Computed values

r2SCAN+rVV10 predicts that cubic struvite analogue CsMgAsO₄·6H₂O has a volume per atom of 10 Å3/atom. As measured, it has a volume of 10.49 Å³/atom (293 K, diffraction).
DFT-r2SCAN gives CaBeVN3 (space group P21) a volume per atom of 11 Å3/atom.
r2SCAN+U gives magnesium iron oxide (Mg₇Fe₃O₁₀) (space group P4/mmm) a volume per atom of 10 Å3/atom.
DFT-r2SCAN gives RbYP₂O₆ (space group P3̄1c) a volume per atom of 16 Å3/atom.
DFT-r2SCAN predicts that barium nickel hydride (Ba₂NiH₆) (space group Cmce) has a volume per atom of 14 Å3/atom.
DFT-r2SCAN gives Mn₂Ir₂Al intermetallic (space group I4/mmm) a volume per atom of 14 Å3/atom.
r2SCAN+rVV10 gives PbS (space group Pnma) a volume per atom of 26 Å3/atom. Experiment gives PbS (Fm-3m) a volume of 25.91 Å³/atom (150 K, diffraction).
r2SCAN+rVV10 predicts that potassium platinum iodide (K₂PtI₆) (space group P4/mnc) has a volume per atom of 37 Å3/atom. As measured, it has a volume of 37.90 Å³/atom (diffraction).
DFT-r2SCAN gives ruthenium gallium germanide (Ru₃Ga₂Ge₃) (space group P4̄n2) a volume per atom of 15 Å3/atom.
DFT-r2SCAN predicts that LaPtH3 (space group Cmcm) has a volume per atom of 12 Å3/atom.
r2SCAN+U predicts that PbMn2OF4 (space group Imm2) has a volume per atom of 14 Å3/atom.
DFT-r2SCAN gives Li₅YbMgBi₃ intermetallic (space group I4mm) a volume per atom of 22 Å3/atom.
DFT-r2SCAN gives cesium palladium oxide (CsPdO₂) (space group Cmcm) a volume per atom of 24 Å3/atom.
DFT-r2SCAN predicts that Cd₃TeO₆ (space group R3) has a volume per atom of 13 Å3/atom.
DFT-r2SCAN predicts that lutetium ruthenium oxide (LuRuO₄) (space group P2₁2₁2) has a volume per atom of 12 Å3/atom.
DFT-r2SCAN predicts that CrTcAl2 (space group Fm-3m) has a volume per atom of 14 Å3/atom.
DFT-r2SCAN gives Cs3FeCl2F4 (space group P4/mmm) a volume per atom of 24 Å3/atom.
r2SCAN+U gives ScCr(BO₃)₂ (space group R3̄) a volume per atom of 9 Å3/atom.
DFT-r2SCAN predicts that RbLa₂Br₄Cl (space group I4/mcm) has a volume per atom of 32 Å3/atom.
r2SCAN+U+rVV10 predicts that rubidium nickel cobalt chloride (Rb₂NiCoCl₆) (space group P4/mmm) has a volume per atom of 23 Å3/atom.
r2SCAN+rVV10 gives TiSn2O4 (space group P21/c) a volume per atom of 15 Å3/atom.
r2SCAN+rVV10 gives Tm2Te3 (space group Fddd) a volume per atom of 33 Å3/atom.
DFT-r2SCAN gives strontium lead lutetium oxide (SrPbLu₂O₆) (space group R3) a volume per atom of 15 Å3/atom.
DFT-r2SCAN gives YIr₂Be₂ intermetallic (space group I4/mmm) a volume per atom of 15 Å3/atom.